Calculated properties

BiFr₄AsP₄ in Fmm2
functional: PBEsol
remark: doubtful
mean electron mass: 0.84 m_e

Al₂Mn in P4/mmm
functional: r²SCAN
net moment: 0.62 μB/atom

HfO in P-62m
functional: MACE-MPA-0 (machine-learned potential)
highest zone-centre vibration of the computed cell: 469.7 cm⁻¹

Al₂GaB₂P₅ in R3m
functional: PBEsol
energy of formation: -0.24 eV/atom

ordered Sc₀.₅Ga₀.₅N in P3m1, -4.5% uniaxial strain along [1-100]
functional: PBEsol
volume: 12.6 Å³/atom

wurtzite magnesium telluride, at 3 GPa
functional: mBEEF
calculated band gap: 3.81 eV
experiment: MgTe (β, wurtzite, P63mc) at ambient pressure: band gap 3.49 eV (direct)

La2Se3S in Imm2
functional: LDA
remark: doubtful: it includes the strain energy of another functional's geometry
energy of formation: -1.70 eV/atom

trigonal BaSi2 in P-3m1
functional: PET-OMat-S (machine-learned potential)
lowest optical phonon at the zone centre (negative if imaginary): 134.4 cm⁻¹

VHf₃N in Pm3̄m
functional: SevenNet-0 (machine-learned potential)
remark: without LO-TO splitting
top optical phonon: 414 cm-1

CuY₂La in P4mm
functional: r²SCAN+SOC
energy of formation: -0.05 eV/atom

Co₃Mg₂As in R3̄m
functional: PBEsol+DMFT
largest lasting moment of a d shell in the paramagnet: 0.455 μB
largest instantaneous moment of a d shell: 1.408 μB
mass enhancement of the quasiparticles: 1.954

Ba₂SeS₂ in Cmc2₁
functional: r²SCAN
mean distance from S to its nearest neighbour: 2.722 Å

CaTe2 in I4/mcm
functional: PBEsol
elastic constant C33: 59.22 GPa
elastic constant C44: 23.39 GPa
Poisson's ratio (Hill average): 0.262

NiHfSi₄ in R3̄m, on the lattice of TiNiSi4
functional: PBEsol
remark: doubtful: the average over energy may be far from the value at the Fermi level itself, and can even change the other way
density of states within about 0.2 eV of the Fermi level: 0.292 states/eV per atom

Pt₂SrBaGe₆ in Amm2, -1.5% uniaxial strain along [001]
functional: HSE06
volume: 20.9 Å³/atom

WRh in P4/nmm
functional: r²SCAN
calculated band gap: 0.00 eV
experiment: WRh (phase not stated): band gap 0 eV (a metal, no gap)

AuZnSrBa₃ in Pmm2
functional: r²SCAN
volume: 41.9 Å³/atom

CdHg3Se2Te2 in Cmm2
functional: GAM
bulk modulus: 30 GPa

ordered InP₀.₈Sb₀.₂ in I4̄m2
functional: BEEF-vdW
volume: 28.7 Å³/atom

NiAu₅ in P4/mmm, on the lattice of Pt5Ni
functional: HSE06
calculated band gap: 0.00 eV

In₂Cu₂S₃Te in C2
functional: HISS
calculated band gap: 1.72 eV

w-boron nitride in P6₃mc, -1.2% uniaxial strain along [1-100]
functional: PET-OMat-S (machine-learned potential)
volume: 5.9 Å³/atom
experiment: unstrained BN (F-43m): volume 5.91 Å³/atom (diffraction)

Ca₄PBr₅ in C2/m
functional: PET-OMat-S (machine-learned potential)
remark: without LO-TO splitting
top optical phonon: 270 cm-1

ZnHg₃MgTe₅ in R3m
functional: HSE06
volume: 33.8 Å³/atom

AlZnCa₄ in P4/mmm
functional: HSE06
calculated band gap: 0.00 eV

In₂TlMn₃Ti₆ in Cmmm
functional: r²SCAN
lowest optical phonon at the zone centre (negative if imaginary): 78.83 cm⁻¹

rock salt cadmium monosulfide in Fm3̄m, +2% biaxial strain in the (001) plane, other dimensions held
functional: SCAN+rVV10
energy relative to the unstrained cell: 8.052 meV/atom
mean in-plane stress, positive in tension: 3.792 GPa

Ni₂MgB₂ in I4/mmm
functional: HISS+SOC
calculated band gap: 0.00 eV

Al₃BSb₄ in R3m
functional: r²SCAN
energy of formation: 0.02 eV/atom

ZnHgCd₂S₄ in R3m, +2% uniaxial strain along [1-100]
functional: HSE06
lattice constant a: 4.135 Å
lattice constant c: 40.04 Å
density: 5.280 g/cm³
mean distance to the nearest neighbour: 2.475 Å
shortest distance from Cd to its first shell of neighbours: 2.531 Å
longest distance from Cd to its first shell of neighbours: 2.548 Å

InGa2B2Sb5 in R3m
functional: HSE06
energy of formation: 0.21 eV/atom

HfBa₂Se₄ in I4/mmm
functional: PBEsol
energy of formation: -1.76 eV/atom